LDA gives a sheet of ZrMoSe2Te2 in Pm (2 layers) a calculated band-gap energy of 0.00 eV.
PET-OMat-S (machine-learned potential) predicts that a (010) slab of PtNiSi2 in Pmc21 (5.8 Å film) has a surface energy of 1.84 J m⁻².
PBE+D4 predicts that a neutral In vacancy in zinc-blende InP in F-43m (32-atom cell) (remark: doubtful: the moment doesn't fit the electron count, so bands are partly filled on this k-mesh) has a calculated maximum bandgap in the neighbourhood of the Fermi energy of 0.391 eV and a calculated gap between the highest occupied and lowest unoccupied levels of 0.000 eV. In experiments on undoped InP (F-43m), the band gap is 1.35 eV (300 K).
r²SCAN predicts that cubic SrSi2 has a calculated gap between the highest occupied and lowest unoccupied levels of 0.044 eV.
r²SCAN predicts that a neutral Pt monovacancy (VPt) in FeSi-type AlPt (32-atom cell, Pt-rich) has an E_f of 2.21 eV.
MACE-MPA-0+D3(BJ) (machine-learned potential) predicts that a (11-20) slab of Mg3SSe2 in P3m1 (4.1 Å film) has a surface energy of 0.57 J m⁻².
r²SCAN predicts that a (010) slab of CsGeBr2Cl in Cm (8.0 Å film) has a VBM depth below vacuum of 6.15 eV.
GGA-PBEsol predicts that rutile VO2 in P42/mnm has a volume of 9.6 Å³ per atom. Experimentally, VO2 (P42/mnm) has a volume of 9.77 Å³/atom (diffraction).
r²SCAN gives a (110) slab of LaPt2Si2 in P4/nmm (4.3 Å film) a work function φ of 3.89 eV.
LDA predicts that ordered Ta0.5Nb0.5N in P-6m2 has a C33 of 862.9 GPa, a C44 of 254.9 GPa, a Hill-averaged Poisson ratio of 0.224, an aggregate compressional wave velocity V_P of 7.647 km s⁻¹, a polycrystalline transverse sound velocity of 4.561 km s⁻¹ and a θ_D from elastic constants of 686.3 K.
PBE+D3(BJ) predicts that a neutral In monovacancy (VIn) (site 2 of 4) in ordered InSe0.75S0.25 in P3m1 (32-atom cell, from the pure elements) has an E_f of 2.45 eV.
LDA gives a (001) slab of MnSe2 in Pa-3 (11.6 Å film) (remark: not the ground state) a magnetization M of 0.67 μB per atom.